Simulation summary

Pd4SiGe3 (space group R3) | DFT (PBE) | density: 8.827 g/cm³ | mean distance to the nearest neighbour: 2.592 Å | lattice constant a: 7.219 Å | lattice constant c: 8.399 Å | mean distance from the Pd site to its 13 nearest neighbours: 2.880 Å
FeNi5 (space group P-3m1) | PET-OMat-S (machine-learned potential) | formation energy: -0.01 eV/atom
SnGeSi2O8 (space group P3m1) | DFT (PBEsol) | calculated band gap: 2.57 eV
AlVSe3 (space group R32) | DFT (PBE) | net magnetic moment: 0.40 μB/atom
GaTlSeTe (space group Fmmm), +0.8% uniaxial strain along [100] | DFT (PBEsol) | energy relative to the unstrained cell: 0.353 meV/atom | uniaxial stress, positive in tension: 0.559 GPa
Ge2TiSnO6 (space group R3m) | DFT (r2SCAN) | calculated band gap: 1.68 eV
SnZrS4 (space group P-4m2) | DFT (PBE) (remark: doubtful) | density of states within about 0.2 eV of the Fermi level: 0.097 states/eV per atom
Zn3MgO4 (space group P3m1), +0.8% biaxial strain in the (0001) plane | HSE06@PBE | calculated band gap: 2.99 eV; vs measured: Mg0.25Zn0.75O (alloy, wurtzite, P63mc): band gap 3.8 eV (film, 300 K, optical absorption)